DFT results

L12 WCo3 by DFT (PBE) -> calculated energy gap 0.00 eV
NiAs-type CrAs (P63/mmc) by DFT (LDA) (remark: doubtful) -> mean Fermi velocity ⟨vF⟩ 3.658 10⁵ m/s
trigonal GaAlBN3 (P-3m1) by rVV10 -> E_form -0.22 eV/atom
HfSn2SiO8 (Cmmm), +3% biaxial strain in the (001) plane by DFT (PBEsol) -> lowest zone-centre optic mode frequency (negative when imaginary) 110.5 cm^-1, mean high-frequency relative permittivity 4.479, static refractive index n(0) averaged over directions 2.116
Li2ScAsS4 (C2/m) by GW (G₀W₀@PBE) -> calculated energy gap 2.31 eV
HfSTe, ultrathin sheet by DFT (PBEsol) -> unit-cell edge length a 3.731 Å, mean nearest-neighbor separation 2.635 Å, vertical distance between the top and bottom atoms 3.201 Å, shortest S–neighbor distance in the first coordination shell 2.515 Å, d_max from S to its first coordination shell 2.515 Å
Ca2Cd2AlAs (P-6), -1% biaxial strain in the (0001) plane by DFT (PBEsol) -> unit-cell edge length a 7.361 Å, lattice parameter c 8.756 Å, density 4.933 g/cm³, mean nearest-neighbor separation 2.860 Å, shortest Al–neighbor distance in the first coordination shell 2.712 Å, d_max from Al to its first coordination shell 3.128 Å
tetragonal GeYSbS4 (I-4m2) by DFT (PBE) -> density 4.108 g/cm³, mean nearest-neighbor separation 2.726 Å, unit-cell edge length a 5.505 Å, lattice parameter c 10.98 Å, average Y-site bond length (6 nearest neighbors) 2.741 Å
monoclinic Al7Ga2P3As6 (Cm), uniaxially strained by -4.5% along [100], zero transverse strain by GLLB-SC -> hole conductivity effective mass (directional harmonic mean) 0.291 m_0
rhombohedral AlInC3N6 (R3c) by MACE-MPA-0 (machine-learned potential) -> Voigt–Reuss–Hill shear modulus 43.05 GPa, Hill-averaged Young's modulus 113.2 GPa, elastic tensor component C11 140.0 GPa, elastic tensor component C12 61.71 GPa, elastic tensor component C13 55.89 GPa, elastic tensor component C33 353.2 GPa
tetragonal LiLaRu2O6 (P4/mmm) by DFT (PBE) -> density 6.096 g/cm³, mean nearest-neighbor separation 2.100 Å, unit-cell edge length a 3.954 Å, lattice parameter c 7.738 Å, average Li-site bond length (12 nearest neighbors) 2.864 Å
Mg4SSeTe2 (Amm2) by DFT (PBEsol) -> electron band mass 0.21 m_0
AlN, uniaxially strained by +1.6% along [0001], zero transverse strain by MEAM (force field) (remark: without LO-TO splitting) -> highest Γ-point phonon frequency 780 cm^-1 [measured: AlN (F-43m): highest zone-centre phonon = 646 cm⁻¹ (film, infrared spectroscopic ellipsometry)]
tetragonal TiRu2Al (P4/mmm) by DFT (PBEsol) -> density of states N(E) averaged over approximately EF ± 0.2 eV 0.649 states/eV per atom, mean Fermi velocity ⟨vF⟩ 3.761 10⁵ m/s
orthorhombic SbOF (Pna21) by PBE+D3(BJ) -> calculated energy gap 3.44 eV
cuprite (Cu2O), (111) biaxial strain, ε = +3% by PBE0 -> calculated energy gap 2.64 eV [measured: unstrained Cu2O (Pn-3m): band gap = 2.1 eV (298 K)]
tetragonal EuVS4 (I41/amd) by DFT (PBEsol) -> volume 24.4 Å³ per atom
tetragonal Fe3Pd2 (P4/mmm), lattice parameters set to Fe3Ni2 values by DFT (PBE) -> mean nearest-neighbor separation 2.464 Å, average Pd-site bond length (12 nearest neighbors) 2.556 Å
alpha-Ga2O3 (R-3c), +1% biaxial strain in the (0001) plane, other dimensions held by GFN1-xTB (tight binding) -> strain energy per atom 2.269 meV/atom, mean in-plane stress (negative in compression) 3.392 GPa
orthorhombic ordered Sn0.5Ge0.5O2 (Pmn21) by DFT (PBE) -> d_max from Sn to its first coordination shell 2.101 Å
monoclinic ordered Sb2S1.5Se1.5 (Pm), (001) biaxial strain, ε = -1.2% by PET-OMAD-S+D3(BJ) (machine-learned potential) -> strain energy per atom 2.029 meV/atom, mean in-plane stress (negative in compression) -1.197 GPa
monoclinic In4GaAlN6 (Cm), uniaxial [100] strain of -2.4% by DFT (r2SCAN) -> d_max from Ga to its first coordination shell 1.967 Å, strain averaged over the two transverse directions 0.717 %
monoclinic TaRuO4 (P21/c) by DFT (PBE) -> unit-cell edge length a 4.990 Å, unit-cell edge length b 4.995 Å, lattice parameter c 5.018 Å, density 9.190 g/cm³, mean nearest-neighbor separation 2.025 Å, lattice parameter β (conventional cell) 90.99 degrees
monoclinic ordered Hf0.25Ti0.75Si (Pm), Pm ordered phase, 30% dissimilar pairs by DFT (PBEsol) -> density of states N(E) averaged over approximately EF ± 0.4 eV 0.393 states/eV per atom